Computed values

Sr3SiO5 (P4/ncc) | an estimate of Ce³⁺'s light (PBEsol ΔSCF and a learned potential's force constants, scaled to measurement) | estimated energy of Ce³⁺'s 5d-4f emission 2.60 eV
Rh1 Sm4 Sn4 (Pnma), (031) face | r2SCAN (remark: perhaps lowered by a distortion) | surface energy 0.95 J/m²
Re4TcC3 (P3m1) | r2SCAN | shear modulus 274 GPa | Young's modulus 673 GPa
As4 Fe4 Li1 Mg1 (P4mm) | r2SCAN | density 5.15 g/cm³ | energy above competing phases 121 meV/atom | cohesive energy 3.55 eV/atom | states at Fermi level 0.36 per eV per atom
Zr2AlN (P63/mmc), interstitial He | r2SCAN (remark: in a cell of 24 atoms) | binding energy of one added He atom -1.66 eV | volume that one added He atom takes up 4.5 Å³
ScVO3 (Pnma) | HSE06 | calculated least direct gap 2.77 eV | density 4.66 g/cm³ | energy above competing phases 49 meV/atom
V48Ga15BC16 (Fmm2) | r2SCAN | energy of formation -0.49 eV per atom
In3SbS6 (P21/m) | the study of doping limits (r²SCAN+rVV10, against HSE06's band edges) | n-type doping limit below the conduction-band bottom 0.84 eV | p-type doping limit above the valence-band top 0.78 eV
Ir4 La1 Sb12 (Im-3) | r²SCAN+rVV10 | net moment 0.00 μB per atom
Ca3 O6 W1 (R3) | r²SCAN+U | calculated band gap 4.02 eV [experiment: Ca3 O6 W1 (P21/c): band gap = 3.6 eV (powder, diffuse reflectance)]
Cl1 I1 Pb1 (P4/nmm), (001) face | r²SCAN+rVV10 | surface energy 0.24 J/m²
Bi4 Se5 Te1 (P-3m1) | HSE06 | calculated band gap 0.92 eV
Heusler Ru₂TiAl, (110) face, slab: large | r2SCAN | adsorption energy of F by r2SCAN -1.38 eV
Al1 Nb3 Sb3 Si2 (Pmmn) | r²SCAN+rVV10 | density 7.25 g/cm³ | energy above competing phases 30 meV/atom | cohesive energy 5.13 eV/atom | states at Fermi level 0.27 per eV per atom
Ca2 Ge1 Se4 (Pnma), (100) face, against: water | band alignment (HSE06, as a correction to r²SCAN+rVV10) (remark: about 0.6 eV more on a face of like energy) | margin for making hydrogen at pH 7 by HSE06 -0.16 eV | limiting margin for splitting neutral water by HSE06 at the most stable face -0.16 eV
KZr10O2N9 (R-3m) | r2SCAN | volume 12.4 Å³ per atom
Ga3 Tb1 (Pm-3m) | r2SCAN | energy of formation -0.56 eV per atom
Be1 O4 Rh2 (Pnma) | HSE06 | volume 9.9 Å³ per atom
CaPd2Zn4 (P42/mnm), (100) surface | the study of adsorption in HSE06+D4 (starting from r²SCAN's structures) | adsorption energy of H by HSE06+D4 -0.31 eV | adsorption energy of CO by HSE06+D4 -0.95 eV | adsorption energy of H less that of CO by HSE06+D4 0.65 eV
Nb1 O7 P1 Ti1 (P2₁) | r2SCAN | density 4.11 g/cm³ | energy above competing phases 51 meV/atom | cohesive energy 6.27 eV/atom
MgAl2Se4 (Pc) | r²SCAN+rVV10 | hole self-trapping energy 0.25 eV | depth of the self-trapped hole's level 1.03 eV
O3 W1 (R3c) | r2SCAN | electronic permittivity by r2SCAN 5.32 [experiment: O3 W1 (P21/c): electronic permittivity = 5 (300 K)]
K2Ba6Ge4Te5 (C2), (12-1) surface | r²SCAN+rVV10 | surface energy 0.37 J/m²
Cd2 La1 Pt1 (Cmcm), (001) face | r²SCAN+rVV10 | work function 3.72 eV
Cu1 S2 Y1 (Pnma) | r2SCAN | net moment 0.00 μB per atom
fcc Au | r2SCAN | density 18.65 g/cm³ | energy above competing phases 2 meV/atom | cohesive energy 3.42 eV/atom | states at Fermi level 0.27 per eV per atom [experiment: density = 19.3 g/cm³ (native gold), cohesive energy = 3.9 eV per atom (heat of sublimation)]
Ge15 Sb1 Ta48 (P1) | r2SCAN | volume 17.4 Å³ per atom
Ag3BiCu3O8 (C2/m) | r2SCAN | bulk modulus 121 GPa
Fe3 Ti2 Zn1 (P-3m1), (11-20) face | r2SCAN | surface energy 1.98 J/m²
At1 Cu1 Mn14 S14 (I-4) | r²SCAN+U | density 3.65 g/cm³
InGaO₃ II | HSE06 with spin-orbit coupling where it matters, over all directions | mean electron mass 0.24 electron masses
C40 TaSi₂ (P6₄22), (10-10) face | r2SCAN | work function 4.02 eV [experiment: TaSi2 (P6222): work function = 4.71 eV (298 K)]